Calculated properties

Compound	Symmetry	System	Method	Remark	Result	experiment
KAu2PSe4	I222, no. 23	-	HSE06 hybrid DFT	-	formation energy -0.4 eV per atom	-
Ti3Pt3Ge2C	I-4m2, no. 119	-	rev-vdW-DF2	-	theoretical direct band gap 0.708 eV	-
Al6As5N	P31m, no. 157	-	r2SCAN meta-GGA	-	directionally averaged hole effective mass (harmonic mean) 0.340 m0; arithmetic mean of the Voigt and Reuss shear moduli 50.51 GPa; E_VRH 127.4 GPa; highest Gamma-point phonon wavenumber of the calculated cell 591.5 1/cm; excess enthalpy over a mechanical mixture of P63mc AlN and P63mc AlAs 111.7 meV per atom; isotropic Poisson ratio (VRH) 0.261	-
Na2SnGeBr6	R3	-	GGA-PBEsol	-	formation energy -1.1 eV per atom	-
Ga4AlAs2Sb3	Imm2, no. 44	-	r2SCAN meta-GGA	-	atomic volume 26 Å3/atom	-
K2VI3F	Immm, no. 71	-	PET-OMat-S (machine-learned potential)	without LO-TO splitting	highest Γ-point phonon frequency 350 1/cm	-
Al4SbAsBi2	I-4, no. 82	-	WC	-	atomic volume 29 Å3/atom	-
strontium sulfate	I4_1/amd, no. 141	-	PET-OMat-S (machine-learned potential)	-	atomic volume 15 Å3/atom	SrSO4 (Pnma): volume = 12.83 Å³/atom (diffraction)
InGa2B2Sb5	R3m	-	PET-MAD-S 1.6 (machine-learned potential)	-	incompressibility 58 GPa	-
CsAgHfF6	P312, no. 149	-	rSCAN	-	theoretical direct band gap 3.887 eV	-
MgTiSe3	R-3, no. 148	-	GGA-PBEsol	doubtful	direction-averaged optical dielectric constant 18.28; directionally averaged long-wavelength refractive index 4.275	-
Ta2Se	P4/nmm, no. 129	+2.4% [100] uniaxial strain	r2SCAN+D3(BJ)	-	mean density of states in a window of roughly ±0.2 eV centred on EF 0.550 states/eV per atom; energy difference ΔE with respect to the unstrained lattice 6.302 meV per atom; uniaxial normal stress (compression negative) 4.428 GPa	-
LiNbS3	R3c, no. 161	-	MS2	-	electron effective mass 0.62 m0	-
RbYS2	R3m, no. 160	-	DD-RSH-CAM	-	theoretical E_gap 4.1 eV	RbYS2 (R-3m): band gap = 4.04 eV (doped, band edge in photoluminescence excitation)
NaAg3TiS4	P-43m, no. 215	-	GGA-PBEsol	-	electron effective mass 0.63 m0	-
Nb	Fddd	-	GAM	-	theoretical E_gap 0.0 eV	Nb (Im-3m): band gap = 0 eV (a metal, no gap)
scandium dioxide	C2/m, no. 12	-1.5% [100] uniaxial strain	HSE06 hybrid DFT	-	first-shell O bond distance (max.) 2.133 angstrom; strain averaged over the two transverse directions 0.537 %	-
RuPt	Pmma, no. 51	using the FePt cell parameters	PET-OMat-S (machine-learned potential)	-	highest Gamma-point phonon wavenumber of the calculated cell 238.7 1/cm	-
Ti3O	Cmmm, no. 65	-	GGA-PBEsol	-	softest optical mode frequency at q = 0 (negative if unstable) 207.3 1/cm; electron-phonon coupling constant λ 0.259; average distance an electron travels between collisions at 300 K 6.508 nm	-
BaPb2F6	Immm	-	r2SCAN meta-GGA	-	atomic volume 18 Å3/atom	-
titanium(III) sulfide	Immm, no. 71	-	HSE06 hybrid DFT	-	atomic volume 17 Å3/atom	-
TiIr	Cmmm	-	HSE06 hybrid DFT	-	speed of sound (shear waves, polycrystal) 2.565 km/s; Debye temperature from elastic constants 350.0 K	-
Sb2Se2Te	R-3m	at 6 GPa	r2SCAN+D3(BJ)	-	softest optical mode frequency at q = 0 (negative if unstable) 67.08 1/cm	-
AlBNP	Pmm2, no. 25	under biaxial strain of -1% in the (010) plane	r2SCAN meta-GGA	-	lattice parameter a 2.769 angstrom; lattice parameter b 3.374 angstrom; c-axis lattice parameter 4.723 angstrom; volumetric mass density 3.114 g/cc; average nearest-neighbor distance 1.790 angstrom; d_min(Al–first shell) 1.907 angstrom	-